NbW3Co4Ge4 (niobium tungsten cobalt germanide) (No. 6) / r2SCAN+rVV10 / E_f: -0.07 eV/atom
Zr10Ga6N (zirconium gallium nitride) (No. 162) / vdW-DF-C09 / density of electronic states g(E) within roughly 0.4 eV on either side of the Fermi level: 0.836 states/eV per atom
Ca2LaNi (P4mm), (110) surface, 7.5 Å film / r2SCAN / average distance from each atom to its closest neighbor: 3.089 Å / film thickness measured between the outermost atomic centers: 5.553 Å / minimum atomic pair distance r_min: 2.684 Å
KSrCaBiO5 (Imm2) / HSE06 / crystallographic density Dx: 5.207 g/cc / average distance from each atom to its closest neighbor: 2.242 Å / lattice constant a: 4.177 Å / unit-cell parameter b: 6.138 Å / c: 11.34 Å / avg. distance from Sr to its 7 NNs: 2.578 Å
Pt12AuSb3 (platinum gold antimonide) (No. 123), platinum-site zinc (site 1 of 5), 1 in 24 / MACE-MPA-0 (machine-learned potential) / substitution energy E_sub: -1.07 eV
TiSbSe4 (C2/m), sheet, 1 layer / r2SCAN+rVV10 (remark: doubtful) / WF: 5.68 eV
CaLaAuSn intermetallic (No. 216), neutral gold-on-lanthanum antisite, 32-atom cell, from the pure elements / SevenNet-0 (machine-learned potential) / defect formation energy: 1.62 eV
Mg3Y3Ir2Au intermetallic (No. 189) / r2SCAN / E_f: -0.75 eV/atom
Ca3Ga4Al2 intermetallic (No. 12), (010) surface, 4.4 Å film / PBEsol / density of electronic states g(E) within roughly 0.2 eV on either side of the Fermi level: 0.655 states/eV per atom
ordered ZrRhIn0.25Ga0.75 (No. 44) / r2SCAN / crystallographic density Dx: 8.773 g/cc / average distance from each atom to its closest neighbor: 2.645 Å / lattice constant a: 4.400 Å / unit-cell parameter b: 12.28 Å / c: 7.713 Å / avg. distance from Ga to its 3 NNs: 2.531 Å
Hf2Ti2Mn3Ir intermetallic (No. 47) / SevenNet-0 (machine-learned potential) / atomic volume: 15.0 Å³/atom
IrCoGe4 (P4/mmm) / r2SCAN+SOC / density of electronic states g(E) within roughly 0.4 eV on either side of the Fermi level: 0.412 states/eV per atom
ordered Mg0.25Zn0.75Se0.25Te0.75 (No. 8), (010) surface, 8.5 Å film / HSE06 / calculated bandgap energy: 2.88 eV
V3Ru2 (P4/mmm) / PBEsol (remark: without LO-TO splitting) / highest phonon wavenumber at q = 0 (without LO–TO splitting): 322 1/cm
AlSb (aluminum antimonide) (No. 136), (100) surface, 18.7 Å film / BLYP / electron affinity χ: 4.44 eV [experiment: AlSb (zincblende, F-43m): electron affinity 3.6 eV (300 K)]
CoFCl (P21/m), sheet, 1 layer / HSE06 (remark: doubtful) / harmonic average of the effective mass of holes over crystal directions: 2.776 m0
Nb3V4Sn2 intermetallic (No. 164), neutral vanadium vacancy (next to 1 V), 36-atom cell / r2SCAN (remark: doubtful: the cells may be in different spin or electronic states, so their differences needn't come from the stated change) / density of electronic states g(E) within roughly 0.4 eV on either side of the Fermi level: 0.633 states/eV per atom / spin polarization near EF: -3.45 % / M_tot per cell: 3.505 μ_B / largest single-site spin moment (m_max): 2.107 μ_B
YAu2In intermetallic (No. 194) / MACE-MPA-0 (machine-learned potential) / atomic volume: 22.4 Å³/atom [experiment: YAu2In (Fm-3m): volume 20.58 Å³/atom (diffraction)]
Mg2Rh2Zn intermetallic (No. 127) / r2SCAN / E_f: -0.44 eV/atom
Au2 Bi2 Ge1 (No. 2), (010) surface, 12.0 Å film / LDA / density of electronic states g(E) within roughly 0.2 eV on either side of the Fermi level: 0.452 states/eV per atom
La2ZrPd9 intermetallic (No. 123), neutral zirconium-on-lanthanum antisite, 24-atom cell, from the pure elements / r2SCAN+rVV10 (remark: doubtful: it includes the strain energy of another functional's geometry) / defect formation energy: 0.16 eV
Sr2MnPt3Si4 (strontium manganese platinum silicide) (No. 21), platinum-site palladium (4-fold site), 1 in 9 / r2SCAN / lattice constant a: 6.041 Å / unit-cell parameter b: 6.053 Å / c: 10.12 Å / avg. dopant–NN distance (4 neighbors): 2.536 Å / relative change in mean atomic volume: 0.274 %
Fe3Pt (I4/mmm), (100) surface, 7.3 Å film / HISS (remark: doubtful: the run may have ended in a false, metastable or unconverged electronic or spin state) / WF: 4.34 eV
CuRhSnSe4 (Imma), Ir substituting for Rh, 1 in 4 / vdW-DF-cx / calculated largest spacing between adjacent energy levels near the Fermi level: 0.324 eV / calculated energy separation between the highest filled and lowest empty states: 0.324 eV